{"compound": "VTaS5", "space_group": "#6", "method": "LDA", "calculated VBM–CBM gap [eV]": 0.0}
{"compound": "Ti2PbCaO6", "space_group": "#123", "method": "HSE06", "calculated VBM–CBM gap [eV]": 3.3}
{"compound": "L12 Fe3Pt", "space_group": "Pm-3m", "system": "at 9 GPa", "method": "r2SCAN", "calculated VBM–CBM gap [eV]": 0.0}
{"compound": "Sn8AuPt", "space_group": "#21", "system": "+2.4% biaxial strain in the (010) plane, other dimensions held", "method": "PBE", "calculated VBM–CBM gap [eV]": 0.0}
{"compound": "NbTaYLaO8", "space_group": "#3", "system": "+1.5% biaxial strain in the (001) plane", "method": "GW (G0W0 from PBE)", "calculated VBM–CBM gap [eV]": 5.2}
{"compound": "Sn2Ge2Se3Te", "space_group": "#6", "system": "+3.38% shear strain between [010] and [001]", "method": "HSE06@PBE", "calculated VBM–CBM gap [eV]": 1.0}
{"compound": "GeHfO3", "space_group": "#221", "method": "r2SCAN", "calculated VBM–CBM gap [eV]": 1.8}
{"compound": "ordered Ge1.5Si1.5N4", "space_group": "#6", "method": "AM05", "calculated VBM–CBM gap [eV]": 3.1}
{"compound": "ordered AlSe0.5S0.5", "space_group": "#156", "method": "HSE06@PBE", "calculated VBM–CBM gap [eV]": 1.9}
{"compound": "rocksalt hafnium nitride", "space_group": "#225", "system": "-2% uniaxial strain along [001]", "experimental value": "unstrained HfN (Fm-3m): band gap 0 eV (a metal, no gap)", "method": "RPBE", "calculated VBM–CBM gap [eV]": 0.0}
{"compound": "Al2VTi3C2", "space_group": "#156", "system": "+2% biaxial strain in the (0001) plane, other dimensions held", "method": "LDA", "calculated VBM–CBM gap [eV]": 0.0}
{"compound": "marcasite-type osmium diphosphide", "system": "+1.6% uniaxial strain along [010], other dimensions held", "experimental value": "unstrained OsP2 (Pnnm): band gap 1.13 eV (powder, 298 K, diffuse reflectance)", "method": "PBE", "calculated VBM–CBM gap [eV]": 0.8}
{"compound": "ScOCl", "space_group": "P4/nmm", "method": "HSE06", "calculated VBM–CBM gap [eV]": 5.8}
{"compound": "Bi2TaK3O9", "space_group": "#123", "system": "on the lattice of K3TaNb2O9", "method": "PBE", "calculated VBM–CBM gap [eV]": 0.0}
{"compound": "CuTi", "space_group": "#166", "method": "LDA+SOC", "calculated VBM–CBM gap [eV]": 0.0}
{"compound": "CsRbSnI6", "space_group": "P4/nmm", "method": "PBEsol", "calculated VBM–CBM gap [eV]": 0.0}
{"compound": "AlInO3", "space_group": "#160", "method": "HSE06@PBE", "calculated VBM–CBM gap [eV]": 3.6}
{"compound": "Ge3Sb2Se3Te3", "space_group": "#12", "system": "+2.4% biaxial strain in the (001) plane, other dimensions held", "method": "PBEsol", "calculated VBM–CBM gap [eV]": 0.0}
{"compound": "ordered Hf0.5Zr0.5O2", "space_group": "#11", "method": "PBE0@PBE", "calculated VBM–CBM gap [eV]": 7.0}
{"compound": "SnZn2GeO6", "space_group": "#146", "method": "HSE06@PBE", "calculated VBM–CBM gap [eV]": 3.3}
{"compound": "Pb2ZrTiO6 (PZT 50/50)", "space_group": "#99", "method": "GW (G0W0 from PBE)", "calculated VBM–CBM gap [eV]": 3.0}
{"compound": "AlGaPSb", "space_group": "#160", "method": "HSE06@PBE", "calculated VBM–CBM gap [eV]": 0.9}
{"compound": "GaCe2Sb4As", "space_group": "#107", "method": "PBEsol", "calculated VBM–CBM gap [eV]": 0.0}
{"compound": "Pb8SSe3Te4", "space_group": "#12", "method": "HSE06@PBE", "calculated VBM–CBM gap [eV]": 0.7}